CoNiSi4 (space group R-3m), neutral Co interstitial, 24-atom cell; PBEsol; density of states within about 0.4 eV of the Fermi level 0.216 states/eV per atom
C15b MgCu4Sn, neutral tin vacancy (VSn), 24-atom supercell, elemental reference states; PET-MAD-S 1.6 (machine-learned potential); defect formation energy 1.70 eV
TiNbSi4 (space group P2_1/m); r2SCAN; energy of formation -0.47 eV/atom
ScAl3C3 (space group P6_3/mmc), silicon atom occupying an aluminum lattice site (SiAl) (4-fold site), 1 in every 18 substituted; r2SCAN; substitution energy 0.62 eV
ruthenium(0001) surface, 4.3 Å thin film; r2SCAN; density of states within about 0.2 eV of the Fermi level 1.356 states/eV per atom
Ti2SiGe (space group Pmn21); MACE-MPA-0 (machine-learned potential); bulk modulus 146 GPa
Pb3SSe2 (space group Immm); HSE06; calculated smallest direct gap 0.721 eV
KCdSb (space group P4/nmm), neutral antimony antisite on the cadmium site (SbCd), 24-atom supercell, elemental reference states; PBEsol+D3 (remark: doubtful: it includes the strain energy of another functional's geometry); defect formation energy 1.08 eV
ScMo2Ga4 (space group I4/mmm), (101) surface, 12.3 Å film; PBE (remark: doubtful: it includes the strain energy of another functional's geometry); surface energy 1.23 J/m2
RuCuAl4(101) surface (space group P4/mmm), 10.0 Å thin film; PBE; work function 4.32 eV
VNiSi(110) surface (space group F-43m), 7.8 Å thin film; LDA; electron affinity 5.03 eV
ordered Ta0.5Nb0.5N (space group Cm); r2SCAN; density of states within about 0.4 eV of the Fermi level 0.069 states/eV per atom
NaCl-type thorium mononitride; PET-MAD-S 1.6 (machine-learned potential); volume 16.8 Å³/atom; vs observed: volume = 17.01 Å³/atom (diffraction)
Na2TaNbO6 (space group R3); PBEsol (remark: doubtful); hole mass (harmonic mean over directions) 4.553 m_e
Hf3TiSe8, neutral Ti-on-Hf antisite in a sheet, 36-atom cell; PBE; ionization energy 5.43 eV
YCI (space group C2/m), nanosheet, layer count 2; PBEsol; work function 4.45 eV
alpha-rhodium(III) oxide(0001) surface, 9.2 Å thin film; r2SCAN; calculated band gap 0.72 eV; vs observed: bulk Rh2O3 (I, R-3c): band gap = 1.4 eV
WMo3Se4S2Te2 (space group Pm); SevenNet-l3i5+D3(BJ) (machine-learned potential); energy of formation -0.61 eV/atom
Heusler LuCu2In (space group Fm-3m), (110) surface, 9.1 Å film; PET-OMat-S (machine-learned potential); surface energy 1.16 J/m2
Cd4Se3S (space group Pm-3m); MACE-MPA-0 (machine-learned potential); bulk modulus 61 GPa
WVO4 (space group Cmmm); PBEsol (remark: not the ground state); lattice constant a 6.600 Å; lattice constant b 6.773 Å; lattice constant c 2.784 Å; density 7.973 g/cm³; mean distance to the nearest neighbour 1.937 Å; shortest distance between two atoms 1.934 Å
Cu3Al4 (space group C2/m), neutral aluminum antisite on the copper site (AlCu) (next to 7 Al and 5 Cu), simulation box of 35 atoms; PBE; density of states within about 0.4 eV of the Fermi level 0.342 states/eV per atom
hcp nickel(0001) surface (space group P6_3/mmc), 8.2 Å thin film; EAM (force field); surface energy 1.43 J/m2; vs observed: Ni (Fm-3m): mean surface energy = 2.385 J/m² (high temperature, printed temperature unit doubtful)
ZrAsBr (space group P3m1), nanosheet, 1L; optB88-vdW (remark: doubtful); mean electron mass 3.56 m_e
Sn3S2Se4 (space group Cm); PET-OMat-S+D3(BJ) (machine-learned potential); volume 24.8 Å³/atom
InAl2SbAs2(100) surface (space group Imm2), 6.3 Å thin film; r2SCAN; mean distance to the nearest neighbour 2.525 Å; distance between the film's outermost nuclei 5.100 Å; shortest distance between two atoms 2.445 Å
Ir3SnO8 (space group P2/m), neutral hydrogen in an interstitial position (H(i)), simulation box of 24 atoms; r2SCAN; density of states within about 0.4 eV of the Fermi level 0.354 states/eV per atom
BiSb3Se3Te3 (space group Cm), neutral Se vacancy (site 3 of 3), 30-atom cell, from the pure elements; LDA (remark: doubtful: it includes the strain energy of another functional's geometry); defect formation energy 2.26 eV
NbMo3S8 (space group Imm2), nitrogen atom occupying a sulfur lattice site (NS) (site 4 of 4), N doping level: 12.5%; LDA (remark: doubtful: the average over energy may be far from the value at the Fermi level itself, and can even change the other way); density of states within about 0.4 eV of the Fermi level 0.257 states/eV per atom
Ta3CN2 (space group Pmm2); PBEsol; density of states within about 0.4 eV of the Fermi level 0.232 states/eV per atom
TaNbO5 (space group P21/m), (010) surface, 3.8 Å film; MACE-MPA-0+D3(BJ) (machine-learned potential); surface energy 0.73 J/m2
wurtzite tin carbide (space group P6_3mc); PW91 (remark: doubtful: it includes the strain energy of another functional's geometry); energy of formation 0.84 eV/atom